DFT results

ZrPd3Au2 in Cmmm, -2% biaxial strain in the (001) plane
functional: LAK
computed band gap: 0.00 eV

tetragonal AgInTe2 in I-42d, at 1.5 GPa
functional: HISS
computed band gap: 1.47 eV
measured: AgInTe2 (I-42d) at ambient pressure: band gap = 1.04 eV

paramontroseite VO2 in Pnma, +2.4% biaxial strain in the (010) plane
functional: PBEsol+DMFT
computed band gap: 0.00 eV
measured: unstrained VO2 (monoclinic): band gap = 0.7 eV (semiconducting phase below 68 C)

Sn2PbSi5 in P-42m, -2.25% uniaxial strain along [001], other dimensions held
functional: r2SCAN+SOC
remark: doubtful: the gap is so narrow that the bands may be crossed or inverted
computed band gap: 0.02 eV

beta-WP2, +1% biaxial strain in the (001) plane
functional: HISS
computed band gap: 0.00 eV
measured: unstrained WP2 (Cmc21): band gap = 0 eV (a metal, no gap)

orthorhombic SrAlGaTe4 in I222
functional: PBEsol0
computed band gap: 2.12 eV

monoclinic NaGaSTe in Cc
functional: RS-DDH
computed band gap: 3.25 eV

Li3NbO4 in I4/mmm
functional: B3PW91
computed band gap: 2.94 eV

RbSi in P3m1
functional: HSEsol
computed band gap: 0.00 eV

tetragonal KNaLiVTe4 in I-4
functional: r2SCANh
computed band gap: 1.22 eV

Pb2CdSnTe4 in R3m, +2% uniaxial strain along [0001]
functional: DFT-LDA
computed band gap: 0.00 eV

Zr2CS MAX phase in P63/mmc
functional: rSCAN
computed band gap: 0.00 eV
measured: band gap = 0 eV (211 MAX phase, hexagonal, metallic, no gap)

monoclinic Bi2Se2IBr in Pm, +2.4% uniaxial strain along [001], other dimensions held
functional: HSE06+D3
computed band gap: 1.89 eV

tetragonal KAu2P2 in I4/mmm
functional: r²SCAN
computed band gap: 0.00 eV

tetragonal In4AlAs5 in I-4
functional: GW (G₀W₀@HSE06)
computed band gap: 0.94 eV

tetragonal TiGeO4 in I41/a, on the lattice of HfGeO4
functional: DD-r2SCANH+SOC
computed band gap: 3.95 eV